| formula | space group | case | functional | cell volume per atom [Å³/atom] | lab value |
|---|---|---|---|---|---|
| Ba35GdGe16O4 | Pm | - | r2SCAN | 36.1 | - |
| Ti2Ta3Ni13Te2 | P-4m2 | - | r2SCAN | 14.3 | - |
| AgGe20O36 | P-1 | - | r2SCAN | 10.4 | - |
| CoCr3Cl12 | P2 | - | r2SCAN+U+rVV10 | 21.8 | - |
| Ni8Zn3Ga3Sn10 | R3m | - | OFR2 | 17.5 | - |
| ZnAl2GeAs4 | P-42m | - | r2SCAN | 22.7 | - |
| AgGa15As15I | P3m1 | - | r2SCANh | 23.4 | - |
| PWO | P21/m | - | HSE06 | 21.7 | PbWO4 (I41/a): volume 14.89 Å³/atom (diffraction) |
| Zn4Ta2O9 | P-3c1 | - | r2SCAN+rVV10 | 10.8 | - |
| LiAlGeTe4 | I-4 | - | r2SCAN | 32.9 | - |
| Hf7B10N2 | R-3m | - | r2SCAN | 10.2 | - |
| KNaGa2Ti4O12 | P21/m | - | r2SCAN | 12.6 | - |
| LiV6O7 | R-3 | - | HSE06 | 9.6 | - |
| perovskite CuSeO3 | Pnma | - | r2SCAN+U | 11.7 | CuSeO3 (P-1): volume 13.20 Å³/atom (diffraction) |
| CuTe | Cm | no spin | r2SCAN | 24.3 | CuTe (Pmmn): volume 21.37 Å³/atom (diffraction) |
| CsHf16Si16Sb9Te7 | Cm | - | r2SCAN+rVV10 | 23.6 | - |
| LiTa2N3 | C2/m | - | r2SCAN | 10.0 | - |
| H2Si2O3 | R-3 | - | r2SCAN+D4 | 12.2 | volume 12.80 Å³/atom (29 K, diffraction) |
| indium selenide chloride | P21/c | - | r2SCAN+rVV10 | 26.5 | - |
| YPd4AgHg | I-4m2 | - | r2SCAN | 18.0 | - |
| EuIn15Te7Se16I | P1 | - | r2SCANh | 36.1 | - |
| GdCu5In | R-3m | - | r2SCAN | 15.3 | - |
| ZnIn2Se2S2 | F-43m | - | r2SCAN | 23.2 | - |
| gadolinium pyrogermanate | P41212 | - | HSE06 | 13.6 | Gd2Ge2O7 (P1): volume 13.02 Å³/atom (diffraction) |
| RbNbSe2 | P63/mmc | - | r2SCAN+rVV10 | 23.7 | - |
| Li5RhPd4In6 | F-43m | - | r2SCAN+rVV10 | 16.5 | - |
| ditungsten boride | Fddd | - | r2SCAN | 12.3 | W2B (I4/mcm): volume 12.26 Å³/atom (diffraction) |
| Ba4Sb2Te | Pnma | - | r2SCAN+rVV10 | 44.4 | - |
| Ba2WRe2O12 | C2/c | - | PBEsol | 17.7 | - |
| KLa2PTe2 | P-3m1 | - | r2SCAN+rVV10 | 34.2 | - |
| GdBi5MnGe5Te15 | Cm | - | r2SCAN+rVV10 | 31.2 | - |
| Sc5Ti2Al13 | P4/mmm | - | r2SCAN | 17.3 | - |